Simulation summary

Crystal & Space group & System & Method & Remark & Result & observed \\
\hline
HfSe$_2$ & No. 194 & freestanding sheet, number of layers: 3 & LDA & - & theoretical minimum direct band gap 0.853 eV & bulk HfSe2 (1T, P-3m1): smallest direct gap 2.02 eV (reflectivity) \\
ScAlO$_3$ & No. 12 & (001) slab, d$_{slab}$ = 11.5 Å & SevenNet-0 (machine-learned potential) & - & surface formation energy 1.5 J m-2 & - \\
Y$_2$ScAlO$_6$ & No. 148 & neutral Sc vacancy (VSc), relative to the pure elements, supercell of 40 atoms & PBEsol & - & formation energy E$_f$ 13.0 eV & - \\
wurtzite-derived MgGeN$_2$ & - & - & PBEsol+D3(BJ) & - & theoretical E$_g$ 2.7 eV & MgGeN2 (Pna21): band gap 4.28 eV (film, optical transmittance) \\
Mn$_4$Co$_3$NiAl$_4$Si$_4$ & No. 215 & - & PET-OMat-S (machine-learned potential) & - & bulk modulus B 204 GPa & - \\
Hf5C2N3 & C2/m & neutral B interstitial, 30-atom cell & PBEsol & - & largest atomic shift in the host crystal 0.488 angstrom & - \\
Pb$_3$GeSn$_2$ & No. 44 & (010) slab, d$_{slab}$ = 20.9 Å & PBEsol & - & mean density of states in a window of roughly ±0.2 eV centred on E$_F$ 0.281 states/eV per atom & - \\
AsSbSe$_2$Te & No. 160 & freestanding sheet, number of layers: 3 & HSE06@PBE & doubtful & electron affinity 4.7 eV & - \\
ordered Sn$_{0.5}$Ge$_{0.5}$Sb & No. 122 & Bi-on-Sn substitution (BiSn), Bi doping level: 25% & r2SCAN & doubtful: the k-mesh, or the interpolation on it, may be too coarse & mean density of states in a window of roughly ±0.4 eV centred on E$_F$ 0.459 states/eV per atom & - \\
CrNbSeS3 & - & sheet & PBEsol & doubtful: the cell and its end members may not have kept one structure & mixing enthalpy ΔH$_{mix}$ with respect to CrNbSe$_4$ and CrNbS$_4$ in the same 2D structure -2.503 meV per atom & - \\
CrNbC$_2$ & No. 187 & (11$\bar{2}$0) slab, d$_{slab}$ = 8.7 Å & PBEsol & doubtful & work function Φ 3.9 eV & - \\
Sb$_2$Te$_3$ & No. 166 & - & PET-OMat-S+D3(BJ) (machine-learned potential) & - & V/N 32 A^3/atom & volume 31.97 Å³/atom (302 K, diffraction) \\